DFT results

Crystal & Symmetry & lab value & Theory & Average volume per atom [A^3/atom] \\
\hline
monoclinic Ca3In4Ga2As6 & C2/m & - & r²SCAN & 25.6 \\
orthorhombic Mg3AlSb2P & C222_1 & - & r2SCAN+rVV10 & 26.3 \\
orthorhombic barium tetragermanate & Pca2_1 & BaGe4O9 (P3): volume = 13.17 Å³/atom (diffraction) & r²SCAN & 13.4 \\
triclinic Tl4Sr8Nb11MoO39N & P1 & - & r2SCANh & 14.6 \\
monoclinic Cu16Mg7PtSi8Se24S8 & Cm & - & r2SCANh & 21.0 \\
triclinic Co8Ge13Te11 & P1 & - & r²SCAN & 20.6 \\
tetragonal lanthanum disilicide & P4_2/mmc & - & r²SCAN & 21.8 \\
monoclinic Co3AlSi5 & C2/c & - & r²SCAN & 12.9 \\
trigonal Tl2HfO3 & P-3 & - & r2SCAN+rVV10 & 18.5 \\
tetragonal Ni21Sn2B20 & I4/mmm & - & r²SCAN & 8.7 \\
orthorhombic Mn4SiB4 & Immm & - & r²SCAN & 9.1 \\
hexagonal BaNb2WO6 & P-62m & - & r²SCAN & 14.7 \\